Crystal; Space group; Case; Theory; Result; experimental value
tetragonal Ag₂Cu₂TiTe₄; I4̄2m, no. 121; under biaxial strain of -0.75% in the (001) plane; r2SCAN+rVV10; average volume per atom 25.9 Å³/atom; -
BaAg2GaGe; I4mm; -; DFT-HSE06; theoretical E_g 0.00 eV; -
MgSiO3 post-perovskite; Cmcm; -; r2SCAN+D4; average volume per atom 8.1 Å³/atom; MgSiO3 (Pbca): volume = 10.39 Å³/atom (diffraction)
hexagonal Nb₂BAs; P6₃/mmc, no. 194; -; DFT-HSE06; ΔE_f -0.87 eV/atom; -
cubic RbYRuH₆; F4̄3m, no. 216; -; PBE0; theoretical E_g^dir 4.337 eV; -
BaRh3B2; P6/mmm; -; PBEsol+SOC; density of states within about 0.2 eV of the Fermi energy 0.311 states/eV per atom; -
tetragonal MgCdSi₂P₄; I4̄, no. 82; under biaxial strain of +1.2% in the (001) plane; HISS; average volume per atom 20.9 Å³/atom; -
orthorhombic TaMo; Cmmm, no. 65; -; SCAN+rVV10; average volume per atom 16.4 Å³/atom; -
orthorhombic BaAlGaPo₄; I222, no. 23; -; DFT-r2SCAN; wavenumber of the lowest-lying optical phonon at the Brillouin zone centre (negative if imaginary) 22.06 1/cm; -
Ti6C; P-31m; -; PET-OMAD-S (machine-learned potential); average volume per atom 15.2 Å³/atom; -
NiTa7; P4/mmm; -; HISS; average volume per atom 17.1 Å³/atom; -
hexagonal Sn₂CGe; P6₃mc, no. 186; (101̄0) biaxial strain, ε_∥ = -3.6%, ε_⊥ = 0; DFT-r2SCAN; "⟨d_NN⟩ 2.275 angstrom; shortest Ge–X distance (X in the first shell) 2.479 angstrom; maximum first-shell bond length around germanium 2.539 angstrom"; -